Computed values

Li2Sr (Fd-3m) by PET-OMat-S (machine-learned potential) => minimum optical phonon frequency ω_min at the Γ point (imaginary modes negative) 87.25 1/cm
ordered InSe0.5S0.5, ultrathin sheet, +4% in-plane uniaxial strain perpendicular to the shortest lattice vector by MACE-MPA-0 (machine-learned potential) => minimum optical phonon frequency ω_min at the Γ point (imaginary modes negative) 40.94 1/cm
O6PbSr2Zr (No. 123) by SevenNet-l3i5 (machine-learned potential) => shear modulus (VRH average) 68.24 GPa, polycrystalline Young's modulus (Hill) 174.7 GPa, C11 221.2 GPa, C12 104.8 GPa, C13 71.20 GPa, C33 252.5 GPa
FeCo2Pd (P4mm) by EAM (force field) => incompressibility 173 GPa
HfC (P63/mmc), started as NiAs type by GGA-PBEsol => volume per atom 12.9 Å³/atom
O4SnZr (No. 65) by GW (G0W0@PBE) => calculated band gap 3.42 eV
Ge2ZrTiO6 (P4mm) by MACE-MPA-0 (machine-learned potential) (remark: without LO-TO splitting) => top zone-centre optical mode 847 1/cm
CNNbTa (No. 156), -1.2% equibiaxial strain in (11-20) by GGA-PBEsol => density of electronic states g(E) within roughly 0.2 eV on either side of the Fermi level 0.597 states/eV per atom, strain energy 2.207 meV atom⁻¹, mean in-plane normal stress in the tension-positive convention -2.143 GPa
ordered GeS0.5Se0.5 (No. 31) by rev-vdW-DF2 => electron effective mass m* 0.27 m₀
ScAl4BN6 (Cm), at 3 GPa by GGA-PBE => volume per atom 10.3 Å³/atom
ordered Si0.5Ge0.5 (No. 156), +2% [0001] uniaxial strain by Tersoff (force field) => minimum optical phonon frequency ω_min at the Γ point (imaginary modes negative) 105.8 1/cm
Nb2S8TiV (No. 8), +2% equibiaxial strain in (001) by GGA-PBEsol => volume per atom 21.3 Å³/atom
O5SnW (No. 8) by GGA-PBEsol => formation energy per atom -1.85 eV atom⁻¹
ordered CdTe0.5Se0.5 (No. 115) by mBJ => electron effective mass m* 0.16 m₀
Hf2N5Nb3 (No. 166), constrained to the Hf2Zr3N5 lattice by GGA-PBEsol => calculated band gap 0.00 eV
face-centered cubic Au by GGA-PBE => volume per atom 18.2 Å³/atom [experiment: volume = 16.88 Å³/atom (293 K, diffraction)]